[DFT-PBEsol] NbO₇Sb₃ in #20: calculated Eg^dir = 1.272 eV
[DFT (r2SCAN)] 51R-CSi in #160, +3.6% uniaxial strain along [0001]: calculated Eg^dir = 3.476 eV [measured: unstrained CSi (cubic, F-43m): smallest direct gap = 6.0 eV (300 K)]
[GW (G0W0 from r²SCAN)] Cd₆S₂Se₃Te in #8, +1.6% biaxial strain in the (001) plane, other dimensions held: calculated Eg^dir = 1.252 eV
[DD-r²SCANH] Bi₂O₆Te in #64, at 6 GPa: calculated Eg^dir = 3.404 eV, median optical transition energy = 8.985 eV
[hybrid DFT (HSE06)] Bi2CN2O2 in P-3m1, +2.4% biaxial strain in the (10-10) plane, other dimensions held: calculated Eg^dir = 3.119 eV, strain energy = 12.33 meV/atom, average in-plane stress (σxx + σyy)/2 (tensile > 0) = 5.396 GPa
[r²SCAN0] AlF₆K₃ in #87: calculated Eg^dir = 10.03 eV
[DD-r²SCANH] CH₆N₄O₄ in #14, at 6 GPa (remark: doubtful: the step to a band edge, which was taken from another method's bands, may not hold here): calculated Eg^dir = 4.803 eV
[hybrid DFT (HSE06)] KSrHfNbO6 in F-43m: calculated Eg^dir = 3.954 eV
[N12-SX] Mo₂SSeTe₂ in #156 (remark: doubtful): calculated Eg^dir = 0.470 eV
[GW (G0W0 from HSE06)] Cd3ZnTe4 in P-43m: calculated Eg^dir = 2.031 eV
[B1WC] As₂CdGe₂P₂Zn in #5, +4.5% shear strain between [010] and [100]: calculated Eg^dir = 1.082 eV
[DD-RSH-CAM] Cd4GeSiO8 in P2/m, on the lattice of Cd4SnSiO8: calculated Eg^dir = 2.707 eV
[HSE06+D3] InGa3Se4 in R3m, on the lattice of InGa3S4: calculated Eg^dir = 2.256 eV
[hybrid DFT (HSE06)] BaGeO₈S₂ in #166: calculated Eg^dir = 5.439 eV
[DFT (LDA)] CaK₂Se₂ in #164, -0.8% biaxial strain in the (10-10) plane: calculated Eg^dir = 2.327 eV
[SCAN0] Co₄P₄SSe₃ in #146, +1% biaxial strain in the (11-20) plane: calculated Eg^dir = 3.153 eV
[DD-r²SCANH] C6H8O4 in P1, at 3 GPa (remark: doubtful: the cell's symmetry or starting geometry may have kept it from a lower structure): calculated Eg^dir = 6.937 eV
[evGW@r²SCAN] Cl₆W in #162: calculated Eg^dir = 4.006 eV
[hybrid DFT (HSE06)] Ag₃C₆CdKN₆ in #149, +1.5% biaxial strain in the (0001) plane: calculated Eg^dir = 3.575 eV
[DFT (r2SCAN)] AlLaO₆ScY in #146: calculated Eg^dir = 5.163 eV
[PBE0] BeCd₅S₃Se₃ in #156: calculated Eg^dir = 2.432 eV
[evGW0@r²SCAN] MoO₉Sr₃Y₂ in #164, on the lattice of Ba3Y2MoO9: calculated Eg^dir = 4.005 eV
[DFT (r2SCAN)] InNbO₄ in #15, on the lattice of BiNbO4: calculated Eg^dir = 2.890 eV
[SCAN] As₃LiO₈ in #12, -3% biaxial strain in the (001) plane: calculated Eg^dir = 2.272 eV
[DSH] coesite (O₂Si), +0.8% biaxial strain in the (010) plane: calculated Eg^dir = 10.22 eV [measured: unstrained O2Si (P42/mnm): optical gap = 8.75 eV (single crystal, 290 K, optical absorption threshold)]
[DD-r²SCANH] HgO₂Zn in #166, -2.4% biaxial strain in the (10-10) plane (remark: doubtful: a label or description may not fit the structure that was computed): calculated Eg^dir = 3.024 eV
[SCAN+rVV10] Ge₅NiPt₄Ti₅ in #160, at 1.5 GPa: calculated Eg^dir = 1.321 eV
[DFT-PBEsol] InNa₄S₈ScY₂ in #12, +3% biaxial strain in the (100) plane, other dimensions held: calculated Eg^dir = 1.059 eV
[rMS-RPBEl] Fe2TeSeS2 in Pm, at 8 GPa (remark: doubtful: the gap is so narrow that the bands may be crossed or inverted): calculated Eg^dir = 0.402 eV
[TM] Ag4Y3SbO4S4 in I4mm: calculated Eg^dir = 1.665 eV
[hybrid DFT (HSE06)] Cd5SnSTeSe4 in Cm, on the lattice of Pb5SnSTeSe4: calculated Eg^dir = 1.617 eV
[DFT (r2SCAN)] AsInS₂ in #160: calculated Eg^dir = 1.376 eV